Calculated properties

At the r2SCAN meta-GGA level, the potassium gold titanium selenide K2Au2TiSe4 (space group C222) (on the lattice of K2Ag2TiSe4) shows a calculated direct gap E_g,dir of 1.578 eV. At the HSE06 hybrid DFT level, the potassium uranium oxide K2UO4 (space group Cmmm) shows a calculated direct gap E_g,dir of 4.069 eV. At the GW (G0W0@r²SCAN) level, ordered Ge0.5Si2.5N4 (space group I-4) shows a calculated direct gap E_g,dir of 5.649 eV. According to HSE06 hybrid DFT, y-Y2Si2O7 has a calculated direct gap E_g,dir of 7.186 eV. According to GLLB-SC, C4H4GaI3N2 (space group P-1) (-0.8% biaxial strain in the (001) plane) has a calculated direct gap E_g,dir of 3.749 eV. According to PBE0, Ba4GeBr10 (space group I4/m) has a calculated direct gap E_g,dir of 4.750 eV. According to HSE06 hybrid DFT, Pb2MgSeTe2 (space group I4/mmm) (on the lattice of Pb2CdSeTe2) has a calculated direct gap E_g,dir of 1.571 eV. According to r2SCAN meta-GGA, the barium calcium oxide BaCa5O6 (space group C2/m) (+3% biaxial strain in the (001) plane) has a calculated direct gap E_g,dir of 3.812 eV. In experiments on unstrained Ca3V2O8 (R3c), the band gap is 3.55 eV (powder, UV-vis diffuse reflectance). At the HSE06 hybrid DFT level, the calcium vanadium oxide Ca3V2O8 (space group C2) (on the lattice of Sr3V2O8) shows a calculated direct gap E_g,dir of 5.202 eV. At the HSE06@PBE level, the potassium silver lanthanum chloride K2AgLaCl6 (space group Fm-3m) shows a calculated direct gap E_g,dir of 5.348 eV. At the r²SCANh level, Sr2CdSeO6 (space group Fm-3m) shows a calculated direct gap E_g,dir of 1.993 eV. According to HSE06+D3, SbSeBr (space group P3m1) has a calculated direct gap E_g,dir of 1.490 eV and a median photon energy hν for optical transitions of 4.529 eV. At the HSE06 hybrid DFT level, SrTi3O7 (space group P21/m) (+2% uniaxial strain along [100], other dimensions held) shows a calculated direct gap E_g,dir of 4.376 eV. At the TASK level, ZnAlSbS (space group R3m) (on the lattice of CdAlSbS) shows a calculated direct gap E_g,dir of 0.969 eV. At the GW (G0W0@r²SCAN) level, MnBi2S4 (space group C2/m) (spins alternating (001) planes) shows a calculated direct gap E_g,dir of 1.721 eV. According to vdW-DF-C09, the lutetium sulfide Lu2S3 (space group R-3m) (-1% biaxial strain in the (0001) plane) has a calculated direct gap E_g,dir of 2.529 eV.